DFT results

When trigonal Li₃Y₂ScS₃Te₃ in P31m is calculated with HLE16, the directional harmonic mean hole mass ⟨1/m_h*⟩⁻¹ is 0.508 m_0. In the lab, unstrained HfO2 (monoclinic, P21/c) shows a smallest direct gap of 5.61 eV (powder, 300 K, diffuse reflectance). When monoclinic hafnium dioxide in C2/m (fixed TiO₂ cell) is calculated with HSE, the calculated minimum direct band gap is 6.577 eV. We ran r2SCAN+SOC on La2NiZn in Amm2 (-1.5% biaxial strain in the (001) plane) and found that its calculated bandgap is 0.00 eV. We ran DFT-LDA on cubic K₂YRuO₆ in Fm3̄m and found that its N(E) within ~0.2 eV of E_F is 0.376 states/eV per atom. We ran GGA-PBEsol on Cs2SrCd2S4 in C2/m and found that its calculated bandgap is 1.90 eV. We ran GGA-PBEsol on tetragonal IrPtNiAl₃ in P4mm and found that its volume per atom is 13.2 Å³ per atom. In the lab, GaP (F-43m) at ambient pressure shows a volume of 20.24 Å³/atom (diffraction). We ran r²SCAN on wurtzite gallium(III) phosphide in P6₃mc (under 1.5 GPa) and found that its volume per atom is 19.9 Å³ per atom. When monoclinic K₂HgSiSSe₃ in Cm is calculated with r²SCAN, the volume per atom is 28.5 Å³ per atom. When trigonal TaCo₂P₂ in P3̄m1 is calculated with HSE, the volume per atom is 12.7 Å³ per atom. We ran PET-MAD-S 1.6 (machine-learned potential) on orthorhombic Nb₂Ti₂CN₂ in Imm2 (remark: without LO-TO splitting) and found that its highest optical phonon frequency at Γ is 668 cm-1. We ran r²SCAN on orthorhombic Ta₂NbMoP₄ in Pmm2 and found that its electrical resistivity at 300 K is 24.0 μΩ·cm. When monoclinic MgPb₂SnTeS₃ in Pm is calculated with HSE, the directional harmonic mean hole mass ⟨1/m_h*⟩⁻¹ is 0.213 m_0 and the formation energy referenced to the P2/m phases of MgPb₂SnTe₄ and MgPb₂SnS₄ is 16.21 meV atom⁻¹.